DFT results

With rev-vdW-DF2, we obtain for Sn3S2Se [#12] (-1% [001] uniaxial strain) a V/N of 25.0 Å³/atom.

With DFT-LDA, we obtain for ordered Hf0.75Zr0.25O2 [#115] (+1.6% equibiaxial strain in (110)) an E_strain of 7.387 meV per atom and a mean biaxial stress (tension positive) of 7.087 GPa.

Measurements on Sb (Pm-3m) find a volume of 31.55 Å³/atom (diffraction). Calculations on Sb [#221] with GGA-PBE yield a V/N of 29.9 Å³/atom.

With GGA-PBEsol, we obtain for Hf5CN4 [#166] a V/N of 11.6 Å³/atom.

Calculations on Pt3GeSi [Cmcm] with GGA-PBEsol yield a theoretical band-gap energy of 0.00 eV.

Calculations on GdYBi2 [#166] with PBEsol+U yield a mean Fermi velocity ⟨vF⟩ of 6.770 10⁵ m/s and a maximum local spin moment of 7.094 Bohr magnetons.

Calculations on Fe4Co3Pd [Im-3m] with GGA-PBE yield a magnetic moment of 2.09 μB per atom.

Calculations on ordered PbGe0.5Sn0.5 [#156] with GGA-PBE yield a D_calc of 6.935 g/cm^3, a ⟨dNN⟩ of 2.839 Å, a length of lattice vector a of 4.613 Å and an average Pb-site bond length (4 nearest neighbors) of 2.975 Å.

Calculations on ordered Sn0.75Ge0.25O [#8] with rev-vdW-DF2 (remark: doubtful) yield a mh* (harmonic average over directions) of 2.099 m0.

With GGA-PBE, we obtain for Na6O2BrI [#123] a lowest q = 0 optical phonon frequency ν_opt (minus sign if imaginary) of 59.93 cm⁻¹.

In experiments on unstrained ZrI4 (monoclinic, P2/c), the density is 4.793 g/cm³. With PBE+D3(BJ), we obtain for ZrI4 [#13] (+1.2% [100] uniaxial strain) a length of lattice vector a of 7.248 Å, a unit-cell parameter b of 8.315 Å, a c-axis lattice parameter of 7.019 Å, a D_calc of 4.976 g/cm^3, a ⟨dNN⟩ of 2.780 Å and a shortest Zr nearest-neighbour distance of 2.714 Å.

Calculations on RuCoRh [#156] with GGA-PBEsol yield a length of lattice vector a of 2.623 Å, a c-axis lattice parameter of 6.304 Å, a D_calc of 11.62 g/cm^3 and a ⟨dNN⟩ of 2.537 Å.

Calculations on L12 Fe3Ga with GGA-PBE (remark: doubtful: it includes the strain energy of another functional's geometry) yield a formation energy per atom of -0.13 eV per atom.

Calculations on ordered Hf0.5Zr0.5Se2 [#115] with GGA-PBE yield a V/N of 24.2 Å³/atom.

Calculations on Y2BiP3 [#187] (same cell size and shape as Y2TlP3) with GGA-PBEsol (remark: doubtful) yield a mean density of states in a window of roughly ±0.2 eV centred on EF of 0.129 states/eV per atom.

Calculations on PbSi3C2Ge2 [P3m1] with GGA-PBEsol yield a formation energy per atom of 0.16 eV per atom.

Calculations on Ni6SbTe2 [I4mm] (+1.12% shear strain between [001] and [100]) with GGA-PBEsol yield a mean density of states in a window of roughly ±0.2 eV centred on EF of 0.706 states/eV per atom, an E_strain of 0.340 meV per atom and a shear stress of 0.647 GPa.

Calculations on ordered Si0.5Ge0.5 [#40] (uniaxial strain ∥ [010]: +2%, transverse dimensions constant) with GFN1-xTB (tight binding) yield a lowest q = 0 optical phonon frequency ν_opt (minus sign if imaginary) of 62.67 cm⁻¹.

Calculations on Co4MgPb [#187] (P = 10 GPa) with SCAN yield a magnetic moment of 1.06 μB per atom.

With GGA-PBE, we obtain for CuAu-ordered GaAs0.5Sb0.5 (+1.5% [001] uniaxial strain) an E_strain of 0.894 meV per atom.

Calculations on GeSi2O6 [C222] with HSE06@PBE yield a theoretical band-gap energy of 6.72 eV.

With GGA-PBE, we obtain for HfSn2GeO8 [#10] a V/N of 11.9 Å³/atom.

With GGA-PBE, we obtain for Au5Cu3Sn8 [#12] (-0.75% equibiaxial strain in (001)) a mean density of states in a window of roughly ±0.4 eV centred on EF of 0.368 states/eV per atom, an E_strain of 0.835 meV per atom and a mean biaxial stress (tension positive) of -0.786 GPa.

Calculations on ScAl3O6 [#146] with MACE-MPA-0 (machine-learned potential) yield a bulk modulus K of 204 GPa.

With GGA-PBE, we obtain for W2NbC3 [#71] a mean density of states in a window of roughly ±0.2 eV centred on EF of 0.453 states/eV per atom.

With optB88-vdW, we obtain for RuCo2Si6 [P-3m1] (-1% biaxial strain in the (11-20) plane) a mean density of states in a window of roughly ±0.2 eV centred on EF of 0.352 states/eV per atom.

Calculations on Ge2SiC [Pmm2] with GFN1-xTB (tight binding) yield a V/N of 17.9 Å³/atom.

With MEAM (force field), we obtain for AlN [P63/mmc] an energy relative to wurtzite of 222.7 meV per atom.

In experiments on unstrained Sn3PO4F3 (R3), the band gap is 4.31 eV (powder, 295 K, diffuse reflectance). With DFT-LDA, we obtain for Sn3PO4F3 [#146] ((0001) biaxial strain, ε∥ = +1%, ε⊥ = 0) a theoretical band-gap energy of 3.72 eV.

Calculations on ordered Sc0.5In0.5N [#166] with GGA-PBE yield a mh* (harmonic average over directions) of 0.420 m0.

Calculations on InAuAl2P4 [#25] with GFN1-xTB (tight binding) (remark: without LO-TO splitting) yield a highest Γ-point phonon frequency of 410 cm⁻¹.

With PET-MAD-S 1.6+D3(BJ) (machine-learned potential), we obtain for Ge3Si3N8 [P-6] (-1.5% biaxial strain in the (0001) plane) an E_strain of 7.745 meV per atom and a mean biaxial stress (tension positive) of -7.403 GPa.